Task: estimate the HSE06 result for YTeH (P-6m2) (-3.6% [0001] uniaxial strain, lateral dimensions fixed).
Answer: theoretical band gap 1.89 eV

Q: What does HISS give for ZrCo3B (Pm-3m)?
A: The theoretical band gap is 0.00 eV.

Task: estimate the r²SCAN result for Bi2O3 (R-3c).
Answer: theoretical band gap 2.59 eV
In the lab, Bi2O3 (phase not stated) shows a band gap of 2.8 eV (300 K, direct).

Q: What does LDA give for Ti2Zr4B3C (C2) (using the Hf2Zr4B3C cell parameters)?
A: The theoretical band gap is 0.00 eV.

Task: estimate the HSE06 result for Li2ZnGeS4 (I-42m).
Answer: theoretical band gap 3.38 eV
As measured, Li2ZnGeS4 (α, orthorhombic) has a band gap of 4.07 eV.

Q: What does HSE06 give for La3NOS2 (C2/m) (under +0.75% shear between [100] and [010])?
A: The theoretical band gap is 2.93 eV.

Q: What does vdW-DF2 give for Nb3Mo2WRu3Ni3 (P-1)?
A: The theoretical band gap is 0.00 eV.

Q: What does HSE06 give for CaS3 (Aea2) (-1.5% (001) biaxial strain)?
A: The theoretical band gap is 1.94 eV.

Q: What does HSE06+D3 give for Sb2Se2Te (R-3m) (under +1.5% shear between [11-20] and [0001])?
A: The theoretical band gap is 0.87 eV.

Task: estimate the HSE06 result for CdAl4As4Te (R3m) (using the CdAl4P4Te cell parameters).
Answer: theoretical band gap 1.08 eV

Q: What does HSE06 give for BaLaAu2Sn2 (P-3m1) (+1.5% [0001] uniaxial strain, lateral dimensions fixed)?
A: The theoretical band gap is 0.00 eV.

Task: estimate the r²SCAN result for RbNaIn2Si2 (P4mm).
Answer: theoretical band gap 0.00 eV

Q: What does r²SCAN give for EuIrCuZn (R3m)?
A: The theoretical band gap is 0.00 eV.

Task: estimate the evGW@r2SCAN result for HfSi3C4 (P-4m2) (using the TiSi3C4 cell parameters).
Answer: theoretical band gap 1.26 eV

Task: estimate the HSEsol result for MgTi2O4 spinel (Fd-3m) (+2% [001] uniaxial strain).
Answer: theoretical band gap 0.00 eV

Q: What does PBEsol give for YNi2SiP (I4mm)?
A: The theoretical band gap is 0.00 eV.

Q: What does vdW-DF-C09 give for BaSi2 (P4332) (+2.4% biaxial strain in the (001) plane)?
A: The theoretical band gap is 0.00 eV.
As measured, unstrained BaSi2 (Pnma) has a band gap of 1.24 eV (diffuse reflectance).

Q: What does CAM-B3LYP give for Cu2SiO3 (Cmc21)?
A: The theoretical band gap is 6.06 eV.

Q: What does DD-RSH-CAM give for In3AlP3As (Amm2) (+2.4% (010) biaxial strain)?
A: The theoretical band gap is 1.28 eV.

Task: estimate the MS-B86bl result for Li2TlAsI6 (R-3).
Answer: theoretical band gap 2.27 eV

Q: What does DD-PBE0 give for Mg4Cd2Te5Se (P1)?
A: The theoretical band gap is 2.75 eV.

Task: estimate the WC result for SrPdH6 (R-3m) (-0.75% uniaxial strain along [0001]).
Answer: theoretical band gap 1.79 eV

Q: What does HSEsol give for scheelite ScVO4?
A: The theoretical band gap is 4.11 eV.
In the lab, ScVO4 (I41/amd) shows an optical gap of 3.49 eV (77 K, lowest band of the luminescence excitation spectrum).

Task: estimate the r2SCANh result for KCd2InTe2Se2 (Fmm2).
Answer: theoretical band gap 1.64 eV